Computed values

crystal, space group, functional, heat of formation [eV atom⁻¹], experiment
ZnZr3, "Pm-3m, No. 221", r2SCAN meta-GGA, -0.1, -
Ga2Mn3SiTm3, "P-62m, No. 189", r2SCAN meta-GGA, -0.6, -
Zr2Se3S3, Pm, r2SCAN+rVV10, -1.3, -
F6Li2Sn, "P-31m, No. 162", r2SCAN+rVV10, -3.0, -
hexagonal Mn5Si3, P63/mcm, r2SCAN meta-GGA, -0.4, formation enthalpy = -231 kJ/mol (298 K)
As4Ca3U, "I4/mmm, No. 139", r2SCAN+rVV10, -1.2, -
ZrWN2, Pnma, r2SCAN meta-GGA, -1.2, -
Nd5SbTe4, "I4/m, No. 87", r2SCAN+rVV10, -1.7, -
Ba2BrP7, "P21/m, No. 11", r2SCAN meta-GGA, -0.9, -
PtSiSn, "P4/nmm, No. 129", r2SCAN+rVV10, -0.4, -
orthorhombic Sb2Se3, Pnma, r2SCAN+rVV10, -0.3, "formation enthalpy = -127.6 kJ/mol (orthorhombic, 298 K)"
Ga3VO7, R3m, r2SCAN+U, -2.2, -
Ag2Al2SeS3, C2, r2SCAN+rVV10, -0.8, -
B2 IrAl, Pm-3m, r2SCAN meta-GGA, -1.0, "formation enthalpy = -185.5 kJ/mol (powder, direct synthesis calorimetry)"
CoSn8Y4, "Pmm2, No. 25", r2SCAN meta-GGA, -0.6, -
HORb, "Cmc21, No. 36", r2SCAN meta-GGA, -1.4, "HORb (orthorhombic): formation enthalpy = -413 kJ/mol, or -1.43 eV/atom (298 K)"
C15 LaPt2, Fd-3m, r2SCAN meta-GGA, -1.2, -
CsCOF3, P21/c, r2SCAN meta-GGA, -2.2, -
LiNb2O5, "Cmcm, No. 63", r2SCAN meta-GGA, -2.8, -
ordered Hg0.2Cd0.8Te, "R3m, No. 160", HSE06+D3, -0.4, -
Ca2CrO4, "Pna21, No. 33", r2SCAN+U, -2.8, -
Bi3Fe4GdO12, "Pm, No. 6", r2SCAN+U, -1.8, -
H10La4Sr, "R-3m, No. 166", r2SCAN meta-GGA, -0.7, -
Ag2I3Rb, "Cmcm, No. 63", r2SCAN+rVV10, -0.7, -